{"formula": "TlLiTeO3", "sg": "R3m, #160", "xc": "HSE06", "calculated minimum direct band gap [eV]": 4.01}
{"formula": "NaCu4As", "sg": "Cmcm", "xc": "r2SCAN+rVV10", "heat of formation [eV/atom]": -0.14}
{"formula": "CoThH3", "sg": "Pm-3m, #221", "xc": "r2SCAN", "volume per atom [Å³ per atom]": 9.6}
{"formula": "Li2HgAl", "sg": "F-43m", "xc": "PBEsol", "heat of formation [eV/atom]": -0.34}
{"formula": "Cr2SeS2", "sg": "C2/m, #12", "xc": "HSE06", "calculated VBM–CBM gap [eV]": 0.51}
{"formula": "PbPoO3", "sg": "R3m", "xc": "r2SCAN", "net magnetic moment μ [Bohr magnetons per atom]": 0.00}
{"formula": "CsSbSe2", "sg": "R-3m", "experiment": "CsSbSe2 (P21/c): volume 35.65 Å³/atom (diffraction)", "xc": "r2SCAN", "volume per atom [Å³ per atom]": 32.9}
{"formula": "Fe4ZrScSi4", "sg": "P4/mmm, #123", "xc": "r2SCAN", "volume per atom [Å³ per atom]": 14.3}
{"formula": "Y3P2Se", "sg": "Immm, #71", "xc": "r2SCAN", "r2SCAN electron-phonon resistivity at 300 K in the lowest-resistivity direction [μΩ·cm]": 15.25, "maximum-to-minimum directional resistivity ratio from the r²SCAN functional": 1.06, "r2SCAN electron-phonon resistivity at 77 K in the Ziman approximation [μΩ·cm]": 1.94, "phonon-limited temperature coefficient of resistivity α (r2SCAN, 300 K) [% per K]": 0.379, "Drude mean free time of electrons at 300 K from the r2SCAN functional [fs]": 16.7, "r2SCAN plasma frequency [eV]": 4.33}
{"formula": "AuK7C58", "sg": "P2/m, #10", "case": "wavelength: 633, thickness: 10", "xc": "r2SCAN, from the optical spectrum", "ħω_p (Drude) [eV]": 2.82}
{"formula": "SiOI2", "sg": "C2, #5", "xc": "r2SCAN+rVV10", "maximum phonon frequency ω_max at the Gamma point (no NAC) [1/cm]": 1064, "wavenumber of the most intense Raman band in the 120–400 cm⁻¹ region [1/cm]": 178, "Raman scattering efficiency of the strongest peak in the 120–400 cm⁻¹ range [10⁻⁹ per cm and steradian]": 386.9, "differential Raman cross-section per unit volume summed over all non-LO lines between 120 and 400 cm⁻¹ [10⁻⁹ per cm and steradian]": 454.7, "fraction of the full spectrum's integrated Raman intensity due to the strongest line from 120 to 400 cm⁻¹ [%]": 35}
{"formula": "Th3Rh2B2N3", "sg": "I4/mmm, #139", "xc": "r2SCAN", "energy width of the hyperbolic regime [eV]": 0.00, "C*_ab": 4, "CIE L*": 68, "a* (CIE 1976 L*a*b*)": 4, "colour coordinate b*": 1, "smallest eigenvalue of the plasma frequency tensor [eV]": 4.39}
{"formula": "Ba2LuTaO6", "sg": "Fm-3m", "xc": "r2SCAN", "heat of formation [eV/atom]": -3.49}
{"formula": "Rb2LiScB2O6", "sg": "P-3m1, #164", "xc": "HSE06", "calculated VBM–CBM gap [eV]": 5.78}
{"formula": "KBF4", "sg": "I-42m, #121", "xc": "r2SCAN", "net magnetic moment μ [Bohr magnetons per atom]": 0.00}
{"formula": "DyIr3B2", "sg": "P6/mmm", "xc": "r2SCAN", "remark": "4f moments left out", "net magnetic moment μ [Bohr magnetons per atom]": 0.00}